formula; space group; case; functional; remark; result; experimental value
Ga2O6BrCl; R3m; -; MACE-MPA-0 (machine-learned potential); doubtful: it relaxed to a cell whose proportions differ from the given one's by over 8%; volume 19.1 Å³/atom; -
L12 FePd3; Pm-3m; -0.8% uniaxial strain along [110]; hybrid DFT (HSE06); -; volume 14.5 Å³/atom; -
21R-SiC; -; +2.25% shear strain between [1-100] and [11-20]; hybrid DFT (HSE06); -; calculated band gap 2.56 eV; unstrained SiC (21R, R3m): band gap = 2.86 eV (4.2 K, indirect, exciton gap (exciton binding energy not added))
ZrPd₅Ga; P4/mmm, no. 123; -1% uniaxial strain along [001]; DFT (PBEsol); -; "density of states within about 0.2 eV of the Fermi level 0.172 states/eV per atom; energy relative to the unstrained cell 0.520 meV/atom; uniaxial stress, positive in tension -1.297 GPa"; -
Cs3Au2I; C2/m; C2/m order; DFT (r2SCAN); doubtful; hole mass (harmonic mean over directions) 2.485 m_e; -
SO₂; P2₁, no. 4; at 0.5 GPa; r2SCAN+D3(BJ); -; calculated smallest direct gap 3.178 eV; -
Ag₂MgZrSeS₃; Pm, no. 6; -; hybrid DFT (HSE06); doubtful: it includes the strain energy of another functional's geometry; formation energy -1.03 eV/atom; -
CS₂; Pbcn, no. 60; at 2 GPa; HSE06+D3; -; volume 23.2 Å³/atom; -
K₂UO₄; I4/mmm, no. 139; -; revTPSS; -; volume 18.1 Å³/atom; volume = 17.62 Å³/atom (diffraction)
CdTe; R-3m; -; r2SCAN+D3(BJ); -; "hole mass (harmonic mean over directions) 0.418 m_e; shear modulus (Hill average) 12.10 GPa; Young's modulus (Hill average) 30.89 GPa; elastic constant C11 58.58 GPa; elastic constant C12 24.57 GPa"; "CdTe (F-43m): shear modulus = 14.2 GPa; CdTe (zincblende, F-43m): hole mass = 0.66 m_e (77 K), Young's modulus = 37 GPa"
PdCoNiAuIn6; Pm; -1.5% biaxial strain in the (001) plane; DFT (r2SCAN); doubtful; energy relative to the unstrained cell 5.034 meV/atom; -
Ba₅Mg; P4/mmm, no. 123; -; r2SCAN+SOC; -; "density of states within about 0.2 eV of the Fermi level 1.562 states/eV per atom; energy relative to the C2/m structure -10.91 meV/atom"; -
Rh3Ag2Cu2; I4mm; -; optB88-vdW; -; calculated band gap 0.00 eV; -
AuAsS; Pca2₁, no. 29; +3% biaxial strain in the (001) plane; r2SCAN+D3(BJ); -; volume 22.9 Å³/atom; -
ZrCo₅; F-43m, no. 216; -; LAK; doubtful: it includes the strain energy of another functional's geometry; formation energy -0.09 eV/atom; -
ordered Hf₀.₅Ti₀.₅S₁.₅Se₀.₅; Pm, no. 6; +1.5% biaxial strain in the (100) plane; OFR2; -; calculated band gap 0.38 eV; -
ordered ScSn₀.₇₅Ge₀.₂₅; Pmm2, no. 25; -; DFT (r2SCAN); -; formation energy -0.70 eV/atom; -
Ga₂Al₂BSb₅; R3m, no. 160; -; DFT (r2SCAN); -; formation energy -0.02 eV/atom; -
CuCd2ScTe4; Fmm2; -; hybrid DFT (HSE06); -; calculated band gap 2.09 eV; -
Au₄Ga₃Bi₃; P3m1, no. 156; +0.5% biaxial strain in the (0001) plane; DFT (r2SCAN); -; "lattice constant a 4.476 Å; lattice constant c 13.59 Å; density 11.44 g/cm³; mean distance to the nearest neighbour 2.735 Å; shortest distance from Bi to its first shell of neighbours 2.857 Å; longest distance from Bi to its first shell of neighbours 3.034 Å"; -
Sr₄Zr₃O₁₀; I4/mmm, no. 139; +1% uniaxial strain along [110]; hybrid DFT (HSE06); -; calculated band gap 4.74 eV; -
GdCN₂F; Cmcm, no. 63; on the lattice of LaCN2F; DFT (PBEsol); -; largest spin moment on one atom 6.793 μB; -
FePt6Hg; P4/mmm; -; DFT (LDA); doubtful: it includes the strain energy of another functional's geometry; formation energy -0.09 eV/atom; -
Hg₃AsCl₃; Pm, no. 6; -; hybrid DFT (HSE06); -; mean electron effective mass 0.16 m_e; -